## MgTe (R-3m)
vdW-DF results
volume: 36.0 Å³/atom
lab value: MgTe (P63mc): volume = 33.00 Å³/atom (diffraction)

## Ti3Te2 (I4/mmm)
r2SCAN+D3(BJ) results
density of states within about 0.2 eV of the Fermi level: 0.735 states/eV per atom

## cubic Al2IrRh (Fm-3m, No. 225)
PET-OMAD-S (machine-learned potential) results
longitudinal speed of sound in a polycrystal: 5.651 km/s
transverse speed of sound in a polycrystal: 3.102 km/s
elastic Debye temperature: 435.2 K

## monoclinic Ga3AgLa2 (Cm, No. 8)
SevenNet-l3i5 (machine-learned potential) results
lowest optical phonon at the zone centre (negative if imaginary): 24.07 cm⁻¹

## rhombohedral Na2SiTeO6 (R3, No. 146)
PBEsol results
remark: without LO-TO splitting
top optical phonon: 716 cm-1

## monoclinic PtSn2NbTe8 (P2/m, No. 10)
HSE06+D3(BJ) results
density of states within about 0.4 eV of the Fermi level: 0.413 states/eV per atom

## Mg4CuGa (I422)
r²SCAN results
volume: 18.9 Å³/atom

## monoclinic ordered Hf0.5Ti0.5SeTe (P2/m, No. 10)
HSE06+D3(BJ) results
lowest optical phonon at the zone centre (negative if imaginary): -181.2 cm⁻¹

## BeCdO2 (Pmn21)
HSE06 results
calculated band gap: 2.74 eV

## trigonal Ti3STe5 (P3m1, No. 156), lattice fixed to that of Hf3STe5
r2SCAN+rVV10 results
remark: without LO-TO splitting
top optical phonon: 285 cm-1

## trigonal AlSiCN (P3m1, No. 156), under biaxial strain of -3% in the (11-20) plane
PBEsol results
remark: without LO-TO splitting
top optical phonon: 834 cm-1

## monoclinic ordered Ta0.5Nb0.5PtS3Se (Cm, No. 8)
PET-OMAD-S (machine-learned potential) results
remark: doubtful: it includes the strain energy of another functional's geometry
energy of mixing from NbPtS3Se and TaPtS3Se in the Pm structure: -0.994 meV/atom

## hexagonal CuNi2Ru (P-6m2, No. 187), under biaxial strain of +0.5% in the (11-20) plane
MN12-L results
calculated band gap: 0.00 eV

## tetragonal CuRh (P4/nmm, No. 129)
PET-OMAD-S (machine-learned potential) results
elastic constant C44: 131.5 GPa
Poisson's ratio (Hill average): 0.287
longitudinal speed of sound in a polycrystal: 5.654 km/s
transverse speed of sound in a polycrystal: 3.089 km/s
elastic Debye temperature: 441.3 K

## tetragonal InAgMg2Se4 (I-42m, No. 121), at a pressure of 3 GPa
r²SCAN results
lowest optical phonon at the zone centre (negative if imaginary): 37.39 cm⁻¹
mean electronic relative permittivity: 5.612
long-wavelength refractive index (mean over directions): 2.369

## orthorhombic AuPtIrMn (Pmmm, No. 47), lattice fixed to that of TiIrPtAu
PET-OMat-S (machine-learned potential) results
remark: without LO-TO splitting
top optical phonon: 182 cm-1